DFT results

Q: What does DFT-LDA give for TiPt2Al5 intermetallic (space group I4/mmm, tetragonal) (-2.4% uniaxial strain parallel to [100])?
A: The density of states within about 0.2 eV of the Fermi energy is 0.310 states/eV per atom.

Task: estimate the hybrid DFT (HSE06) result for cubic BaZrO3 (space group Pm-3m) (-2% biaxial strain in the (110) plane).
Answer: calculated direct band gap 4.856 eV and harmonic mean of the directional hole effective masses 1.226 mₑ
Measurements on unstrained BaZrO3 (cubic perovskite, Pm-3m) find a smallest direct gap of 4.89 eV (UV-visible transmittance).